| crystal | space group | observed | functional | remark | result |
|---|---|---|---|---|---|
| CaMg<sub>2</sub> | P6<sub>3</sub>/mmc | a = 6.225, c = 10.18 Å (hexagonal, X-ray diffraction) | r2SCAN-L | - | lattice constant a 6.174 Å; lattice constant c 9.932 Å |
| Na2Be4(B2O5)(BO3)2 | P1 | - | PBE0 | - | calculated band gap 7.59 eV |
| vacancy-ordered double perovskite Br<sub>6</sub>Rb<sub>2</sub>Sn | - | - | MS2 | - | energy of formation -1.28 eV per atom |
| hcp Re | P6<sub>3</sub>/mmc | volume 14.71 Å³/atom (diffraction) | optB88-vdW | - | volume 15.0 Å³ per atom |
| 1T-S<sub>2</sub>Sn | - | bulk modulus 27.9 GPa | r2SCANh | - | bulk modulus 25 GPa |
| BiCu<sub>3</sub>S<sub>3</sub> | P2<sub>1</sub>2<sub>1</sub>2<sub>1</sub> | a = 6.706 Å (300 K, powder XRD, on the paper's own axes) | MS2 | it relaxed far from the starting structure | lattice constant a 6.393 Å; lattice constant b 7.493 Å; lattice constant c 10.603 Å |
| Ni3Sn4 | C2/m | a = 12.214, b = 4.06, c = 5.219 Å (diffraction, on the paper's own axes) | RPBE | - | lattice constant a 12.414 Å; lattice constant b 4.138 Å; lattice constant c 5.321 Å; cell angle β 105.03 degrees |
| AlSb | F-43m | formation enthalpy -50.2 kJ/mol (cubic, 298 K) | HSE06, corrected for spin-orbit coupling | - | energy of formation -0.29 eV per atom |
| Al<sub>2</sub>CuO<sub>4</sub> spinel | - | - | RPBE | - | spin moment of Cu 0.62 μB |
| α-GaN | - | cohesive energy 206 kcal/mol (four-coordinate structure) | r2SCAN+rVV10 | - | cohesive energy 4.63 eV per atom |
| rocksalt FK | - | highest zone-centre phonon 185.8 cm⁻¹ | r²SCAN | without LO-TO splitting | top optical phonon 193 cm⁻¹ |
| LiSrAlF6 | P-31c | Young's modulus 109 GPa (trigonal, 300 K) | GGA-PBEsol | - | isotropic shear modulus 30.9 GPa; isotropic Young's modulus 79.5 GPa; isotropic Poisson's ratio 0.289; elastic constant C11 101 GPa; elastic constant C12 38.4 GPa; elastic constant C13 46.5 GPa |
| K2CuNbS4 | Fddd | - | HSE06+D3 | - | calculated least direct gap 3.21 eV |
| CoLi<sub>3</sub>MnNiO<sub>6</sub> | C2 | - | HSEsol | - | calculated band gap 3.42 eV |
| Ge<sub>3</sub>O<sub>11</sub>Pb<sub>5</sub> | P3 | - | r2SCAN+rVV10 | - | energy of formation -1.60 eV per atom |
| NaLuS2 | R-3m | a = 3.891, c = 19.85 Å (300 K, diffraction) | r²SCAN | - | lattice constant a 3.890 Å; lattice constant c 19.793 Å |